Simulation summary

At the r2SCAN meta-GGA level, MgB2C2 (Pnnm) shows a computed lowest direct bandgap of 2.094 eV.
According to r2SCAN meta-GGA, TiCdAg2Se2Te2 (Fmm2) has a computed lowest direct bandgap of 0.768 eV.
According to DFT (PBEsol), CdZnSSe (Cm) (+0.5% biaxial strain parallel to (001)) has a computed lowest direct bandgap of 1.024 eV. In experiments on Cd0.5Zn0.5S0.5Se0.5 (wurtzite, P63mc), the band gap is 2.43 eV (film, 300 K, optical transmission).
According to r2SCAN-L, Ga2Ru (Fddd) (+2% biaxial strain parallel to (100)) (remark: doubtful: the gap is so narrow that the bands may be crossed or inverted) has a computed lowest direct bandgap of 0.959 eV.
According to r2SCAN meta-GGA, GeSi5C6 (C222) (keeping the SnSi5C6 lattice) has a computed lowest direct bandgap of 1.857 eV.
According to DFT (PBEsol), Mg2Cd2S3Se (Pmm2) (at p = 1 GPa) has a computed lowest direct bandgap of 1.771 eV.
At the HISS+SOC level, B4PAs2Sb (Pmm2) shows a computed lowest direct bandgap of 1.697 eV.
According to HSE06 hybrid DFT, Sc2Se3 (P21/m) has a computed lowest direct bandgap of 1.709 eV. When Sc2Se3 (Fddd) is measured, the band gap is 2.13 eV.
According to HSE06 hybrid DFT, ZrAlCN (R3m) has a computed lowest direct bandgap of 2.156 eV.
According to evGW@r2SCAN, LiNbO2 (P63/mmc) has a computed lowest direct bandgap of 2.735 eV.
At the GW (G0W0@r2SCAN) level, LaSeCl (Pnma) shows a computed lowest direct bandgap of 2.578 eV.
According to PBE0, GeSiC2 (P-4m2) has a computed lowest direct bandgap of 3.487 eV.